DFT results

## Rb₂RuCl₅Br (100) surface (I4mm, #107), 7.0 Å thin film
WC results
work function φ: 5.60 eV

## ZnSiO3 (Ibam), Pb substituting for Zn, 1 in 8
DFT-PBEsol results
theoretical largest Eg near the Fermi energy: 3.305 eV
theoretical occupied-unoccupied gap: 3.305 eV

## Pd3Ni3Sn2 (Pmmm), neutral Ni-on-Pd antisite (next to 4 Ni, 4 Pd and 4 Sn), 32-atom cell, from the pure elements
DFT-HSE06 results
remark: doubtful: it includes the strain energy of another functional's geometry
defect formation enthalpy ΔHf: 0.79 eV

## Pd5S2 (C2/c), (001) surface, 13.4 Å film
N12 results
mean density of states in a window of roughly ±0.2 eV centred on EF: 0.484 states/eV per atom

## Ag₃Cu₂ (I4/mmm, #139)
DFT-PBEsol results
B0: 134 GPa

## TaRuB (Pmma, #51), point defect Hf_Ta (11-fold site), 1-in-12 replacement
r2SCAN-L results
remark: doubtful: it includes the strain energy of another functional's geometry
substitution energy E_sub: -0.89 eV

## WN₂ (Fm3̄m, #225)
TM results
mean density of states in a window of roughly ±0.4 eV centred on EF: 0.684 states/eV per atom

## Rb₂MnI₆ (Fm3̄m, #225)
HISS results
net magnetic moment μ: 0.33 μ_B/atom

## VRuCoSi₃ (R3m, #160), point defect Cu_Ru, 1-in-4 replacement
r2SCAN+SOC results
substitution energy E_sub: 0.76 eV

## Mg14YSc (P4/mmm), In substituting for Mg (next to 8 Mg), 7.14% In
DFT-PBEsol results
mean density of states in a window of roughly ±0.4 eV centred on EF: 0.511 states/eV per atom

## K2MgH4 (I4/mmm), (001) surface, 6.7 Å film
HSE06+BSE results
Eb (lowest direct exciton): 1.224 eV
EX (lowest bright state): 2.563 eV

## CdSn₅S₆ (C2/m, #12)
GW (G0W0@r2SCAN) results
theoretical bandgap: 0.45 eV

## RuAl₆Si₂ (101̄0) surface (P6̄2m, #189), 11.7 Å thin film
r2SCAN+SOC results
mean density of states in a window of roughly ±0.2 eV centred on EF: 0.198 states/eV per atom

## LiCrGe₂O₆ (C2/c, #15)
DFT-HSE06 results
theoretical bandgap: 4.58 eV

## KMgCuS₂ (P2/c, #13), neutral point defect v_Mg, 40 atoms per supercell
RS-DDH results
remark: doubtful: a hybrid seldom loses a moment, so this one has probably kept a false state from its start
theoretical largest Eg near the Fermi energy: 2.659 eV
theoretical occupied-unoccupied gap: 1.249 eV
net spin magnetic moment per cell: 0.000 μB
largest local spin magnetic moment μ_spin: 0.411 μB

## SnSi₈C (P1, #1), neutral point defect v_Si (site 7 of 8), 30-atom simulation cell, with respect to the elemental phases
SOGGA results
remark: doubtful: it includes the strain energy of another functional's geometry
defect formation enthalpy ΔHf: 3.06 eV

## GaAl₂N₃ (100) surface (I4̄m2, #119), 9.4 Å thin film
HISS results
remark: doubtful: it includes the strain energy of another functional's geometry
surface energy: 2.40 J/m²

## rock salt PuSb
optPBE-vdW results
net magnetic moment μ: 2.51 μ_B/atom
measured: saturation moment per atom = 0.335 μB (magnetization along the easy [100] axis)

## La₆IrP₂Se₃ (P1̄, #2), neutral point defect Laᵢ, 36 atoms per supercell
DFT-r2SCAN results
mean density of states in a window of roughly ±0.4 eV centred on EF: 0.504 states/eV per atom

## Ag₂Te₂Se (C2/m, #12)
HISS results
mean density of states in a window of roughly ±0.2 eV centred on EF: 0.439 states/eV per atom

## SrLa₃Au₄ (P4/mmm, #123), neutral point defect Sr_La (site 3 of 3), 32-atom simulation cell, with respect to the elemental phases
optB86b-vdW results
remark: doubtful: it includes the strain energy of another functional's geometry
defect formation enthalpy ΔHf: 0.06 eV

## Pt₃Ag₂ (101̄1) surface (R3̄m, #166), 9.6 Å thin film
optB86b-vdW results
remark: doubtful: it includes the strain energy of another functional's geometry
surface energy: 1.88 J/m²

## Y₄N₂S₂Se (010) surface (C2/m, #12), 7.6 Å thin film
DFT-HSE06 results
mean NN distance: 2.325 angstrom
distance between the top and bottom atomic planes of the slab: 6.408 angstrom
shortest interatomic contact: 2.092 angstrom

## KB6 (Pm-3m), S substituting for B, 1 in 24
DFT-r2SCAN results
mean density of states in a window of roughly ±0.4 eV centred on EF: 0.110 states/eV per atom